Calculated properties

[DFT (r2SCAN)] Nb2Bi4O11 [#2]: V/N = 15 A^3/atom
[hybrid DFT (HSE06)] InTlS2-III [#194]: computed minimum direct band gap = 2.01 eV [experiment: InTlS2 (monoclinic layered, C2/c): smallest direct gap 2.28 eV (300 K, optical measurements)]
[HSEsol] orthorhombic TiY2O5 [#62]: V/N = 13 A^3/atom
[DFT (r2SCAN)] Li4YAs2 [R-3m], (0001) surface: γ_surf = 0.5 J/m2
[DFT (r2SCAN)] Co3Mn2Si [#65]: crystal elongation from the Wulff construction = 1.01, flatness of the equilibrium crystal shape = 1.09, average surface energy of the equilibrium crystal shape = 2.34 J/m2, formation energy ΔE_f for a 5 nm crystallite = -0.127 eV/atom, sphericity of the Wulff shape = 0.96
[hybrid DFT (HSE06)] AlLiTe2 [#122]: computed electronic band gap = 3.1 eV
[DFT (r2SCAN)] MAX-phase GaV2N, without spin polarization: density ρ = 6.69 g cm⁻³, crystal binding energy relative to isolated atoms = 5.10 eV/atom, density of states at the Fermi level = 0.756 per eV per atom
[DFT (r2SCAN)] NiCu2O4 [#15], (11-1) surface plane: workfunction = 5.7 eV
[DFT (r2SCAN)] Rh7Er3P4 [#12]: density ρ = 10.34 g cm⁻³, energy above the lowest-energy combination of other phases = -12 meV/atom, density of states at the Fermi level = 0.56 per eV per atom
[r2SCAN+rVV10] PbLa2Te [#166]: density ρ = 7.20 g cm⁻³, energy above the lowest-energy combination of other phases = 13 meV/atom, crystal binding energy relative to isolated atoms = 4.88 eV/atom, density of states at the Fermi level = 0.17 per eV per atom
[the study of a defect (r2SCAN, against HSE06's band edges)] In3GaO6 [R-3], interstitial Co: defect formation enthalpy at mid-gap E_F under the growth conditions most favourable to the defect = 0.05 eV, formation energy of the interstitial with the Fermi level at midgap, referenced to the pure element = 0.05 eV
[DFT (r2SCAN)] YHf2B6 [P6/mmm]: bulk modulus K = 223 GPa
[hybrid DFT (HSE06)] Mn2O4B [#14]: formation energy from the elements = -2.2 eV/atom
[DFT (r2SCAN)] Zn2PtCa [#63]: magnetic moment per atom = 0.0 μ_B/atom
[r2SCAN+rVV10] AlInAg2Se4 [#82]: V/N = 26 A^3/atom
[DFT (r2SCAN)] perovskite RhScO3, (121) surface plane: ionisation energy = 5.5 eV